DFT results

At the PET-MAD-S 1.6 (machine-learned potential) level, GeSi (I$\bar{4}$m2) shows a VRH shear modulus G of 47.51 GPa, an isotropic Young's modulus in the Voigt–Reuss–Hill (VRH) scheme of 118.2 GPa, an elastic modulus C$_{11}$ of 147.0 GPa, an elastic modulus C$_{12}$ of 30.46 GPa, an elastic modulus C$_{13}$ of 53.29 GPa and an elastic modulus C$_{33}$ of 122.4 GPa.
According to DFT-PBEsol, HfO$_{6}$Pb$_{2}$Ti (Pmm2) (uniaxial [010] strain of -2%) has a lattice parameter along the a axis of 4.024 Å, a lattice constant b of 7.776 Å, a c of 4.233 Å, a mass density of 9.236 g cm⁻³, a mean nearest-neighbor separation of 2.034 Å and a distance from titanium to the closest atom in its first coordination shell of 1.770 Å.
At the HSE03 level, a 2D form of MoSe$_{4}$W (biaxial in-plane strain ε = +1%) shows an electron affinity of 3.71 eV.
At the DFT-PBE level, iron monoboride (Cmcm) shows a ΔE$_{f}$ of -0.38 eV/atom. Experiment gives FeB (Pnma) a formation enthalpy of -71.13 kJ/mol (298 K).
At the rVV10 level, WMoS2Te2 (P-6m2) shows a bulk modulus of 47 GPa.
According to DFT-r2SCAN, GST124 (I$\bar{4}$m2) has a ΔE$_{f}$ of 0.01 eV/atom. In experiments on GeSb2Te4 (layered tetradymite-like, R-3m), the formation enthalpy is -79.14 kJ/mol (298 K, silver-saturated, extrapolated from 455-505 K, EMF of galvanic cells).
According to SevenNet-l3i5 (machine-learned potential), Mg4SnGeSi2O12 (P1) (+1% biaxial strain in the (100) plane) has a V/N of 12.5 Å3/atom.
At the DFT (LDA) level, cubic LaAlO3 (Pm-3m) shows a VRH shear modulus G of 152.1 GPa, an isotropic Young's modulus in the Voigt–Reuss–Hill (VRH) scheme of 370.2 GPa, an elastic modulus C$_{11}$ of 379.4 GPa, an elastic modulus C$_{12}$ of 137.7 GPa and an elastic modulus C$_{44}$ of 177.3 GPa.
According to DFT (LDA), cesium platinum iodide (Fm$\bar{3}$m) (under biaxial strain of -2.4% in the (001) plane) has a calculated E$_{gap}$ of 0.19 eV. When unstrained Cs2PtI6 (Fm-3m) is measured, the band gap is 1.3 eV (powder, experimental gap).
According to HSE06@PBE, a sheet of SbNbC2 has a calculated E$_{gap}$ of 1.35 eV.
According to DFT-r2SCAN, Co$_{2}$Mn$_{5}$O$_{12}$V (C2/m) has a highest spin magnetic moment among all atomic sites of 3.890 Bohr magnetons.
According to DFT (LDA), HfSSe (P2$_{1}$/m) (uniaxial [001] strain of -0.8%) has a V/N of 22.0 Å3/atom.
According to HSEsol, Y2LuScO6 (R3) (R3 order with 23% unlike pairs) (remark: doubtful: it includes the strain energy of another functional's geometry) has an energy relative to the R3 ordering with 100% unlike pairs of 16.39 meV per atom.
At the rev-vdW-DF2 level, lithium metathioborate (P3m1) (uniaxial [0001] strain of -2%) shows a calculated lowest direct bandgap of 1.056 eV.
At the PBE+U level, CdF$_{6}$FeNa (P321) shows a ΔE$_{f}$ of -2.72 eV/atom.
According to MACE-MPA-0 (machine-learned potential), AgFe$_{2}$InTe$_{4}$ (I$\bar{4}$2m) has a bulk modulus of 43 GPa.
At the DFT-PBEsol level, AgMgSnZn (F$\bar{4}$3m) shows a V/N of 19.2 Å3/atom.
At the DFT-PBEsol level, HfTaC2 (R-3m) shows a ΔE$_{f}$ of -0.90 eV/atom.
According to DFT (LDA), CCrNW (I$\bar{4}$m2) has an electronic density of states near the Fermi level (within about 0.2 eV) of 0.681 states/eV per atom, a spin polarization ratio near the Fermi energy of 15.19 % and a highest spin magnetic moment among all atomic sites of 1.662 Bohr magnetons.
At the DFT-r2SCAN level, CdMn3V4O12 (C2/m) shows a calculated E$_{CBM}$ − E$_{VBM}$ over the mesh k-points only (may exceed the true E$_{g}$, taken as 0 if below 0.1 eV) of 0.00 eV.
According to SevenNet-0 (machine-learned potential), C$_{6}$MoTa$_{5}$ (C2/m) has a V/N of 11.1 Å3/atom.
According to PET-OMAD-S (machine-learned potential), O$_{8}$Si$_{3}$Sn (P2/m) (uniaxial [001] strain of -1.5%) has a V/N of 8.8 Å3/atom.
At the DFT-PBEsol level, tetragonal lead titanate (P4mm) (remark: doubtful) shows a low-frequency dielectric constant of 77.6. Experiment gives it a static permittivity of 190 (298 K).
According to MS2, AuSbS2 (P3m1) has a V/N of 25.9 Å3/atom.
At the PET-OMat-S (machine-learned potential) level, Cl$_{3}$NZn$_{3}$ (Pm$\bar{3}$m) shows a frequency of the lowest Γ-point optical mode (negative values denote imaginary frequencies) of -185.9 cm⁻¹.
According to PBE+D3(BJ), Al$_{2}$BrCl$_{2}$P (P2/m) (shear strain of +4.5% between the [001] and [010] directions) (remark: doubtful: the cell may not be fully relaxed) has a low-frequency dielectric constant of 5.7.
According to DFT-PBEsol, bismuth oxyselenide (I4/mmm) (uniaxial [001] strain of -2.4%) has an average strain perpendicular to the loading direction of 0.506 %.
At the CHGNet 0.3.0+D3(BJ) (machine-learned potential) level, antimony trisulfide (Pnma) (remark: without LO-TO splitting) shows a highest Γ-point phonon frequency of 240 cm⁻¹.
According to DFT-PBEsol, Sr3Ta2S7 (C2/m) (at 1 GPa) has a lattice parameter along the a axis of 6.705 Å, a lattice constant b of 6.701 Å, a c of 12.52 Å, a mass density of 5.203 g cm⁻³, a mean nearest-neighbor separation of 2.546 Å and a mean Ta-site bond distance (CN = 6) of 2.390 Å.
According to DFT-r2SCAN, Ba$_{3}$Sn$_{2}$ (P4$_{3}$2$_{1}$2) (uniaxial [001] strain of +1%) has a V/N of 40.3 Å3/atom.
According to SevenNet-l3i5 (machine-learned potential), cobalt monogermanide (P6$_{3}$/mmc) has an energy difference ΔE with respect to the P213 phase of 502.6 meV per atom.
According to rSCAN, BaCaHf$_{2}$O$_{6}$ (Fm$\bar{3}$m) (remark: doubtful) has a directionally averaged hole effective mass (harmonic mean) of 1.271 mₑ.